Simulation summary

* CuAl$_{5}$S$_{8}$ thiospinel: PBE lowest ω$_{opt}$(Γ) (< 0 if imaginary) 116.7 cm-1
* hexagonal WSeTe (P6$_{3}$mc): LAK (remark: doubtful: it includes the strain energy of another functional's geometry) E$_{form}$ -0.2 eV/atom
* orthorhombic Zr$_{2}$TiC$_{3}$ (Immm), using the Nb$_{2}$TiC$_{3}$ cell parameters: PBEsol electronic DOS in a window of about ±0.2 eV centered on the Fermi energy 0.144 states/eV per atom
* tetragonal Pd$_{4}$SiGe$_{3}$ (I4mm), ε_[100] = -1.6%, uniaxial: PBE c lattice constant 10.43 angstrom, D$_{calc}$ 8.932 g/cm^3, average distance from each atom to its closest neighbor 2.563 angstrom, minimum distance from Pd to its nearest neighbors 2.504 angstrom, longest center-to-vertex distance in the Pd coordination polyhedron 3.034 angstrom, ⟨ε$_{⊥}$⟩ 0.368 %
* TiS (F-43m): PET-OMat-S (machine-learned potential) volume 20 Å³/atom [lab value: TiS (R-3m): volume 14.86 Å³/atom (diffraction)]
* BaBrI (F-43m): PET-MAD-S 1.6 (machine-learned potential) (remark: without LO-TO splitting) top zone-centre optical mode 93 cm-1
* monoclinic Zn$_{2}$Mn$_{3}$O$_{8}$ (C2/m): PBE+U highest spin magnetic moment among all atomic sites 3.170 μB
* trigonal CoPd (P3m1), ε_[1-100] = -0.75%, uniaxial: EAM (force field) energy relative to the unstrained structure 0.393 meV per atom, axial stress under uniaxial loading (tensile positive) -1.267 GPa